Task: estimate the SOGGA11 result for In3Al2P4As (R3m).
Answer: volume 24 Å³ per atom

Q: What does HSE give for UCu2 (Cmcm) (remark: doubtful)?
A: The volume is 18 Å³ per atom.

Task: estimate the MACE-MPA-0 (machine-learned potential) result for ScGa2 (P6/mmm).
Answer: volume 18 Å³ per atom
In the lab, ScGa2 (Imma) shows a volume of 18.06 Å³/atom (diffraction).

Task: estimate the r²SCAN result for Al2Ti2O7 (C2/c) (at 6 GPa).
Answer: volume 11 Å³ per atom

Q: What does SevenNet-l3i5 (machine-learned potential) give for Zr3VIn2C2 (P3m1)?
A: The volume is 17 Å³ per atom.

Task: estimate the GGA-PBEsol result for Zn3STe2 (P1).
Answer: volume 22 Å³ per atom

Task: estimate the AM05 result for RuAl2 (I4/mmm).
Answer: volume 14 Å³ per atom

Task: estimate the MS1 result for Nb2Ir3Ru3 (P-3m1).
Answer: volume 14 Å³ per atom

Task: estimate the r2SCAN+rVV10 result for C7H4Br2Se (P21/m).
Answer: volume 14 Å³ per atom

Task: estimate the r²SCAN result for chalcopyrite CdSnP2 (biaxially strained by -1.5% in the (001) plane).
Answer: volume 25 Å³ per atom

Task: estimate the r2SCAN-L result for Pt2Al3 (P63/mmc) (at 9 GPa).
Answer: volume 16 Å³ per atom

Task: estimate the optB86b-vdW result for MgLa4Ag2Zn (R-3m).
Answer: volume 28 Å³ per atom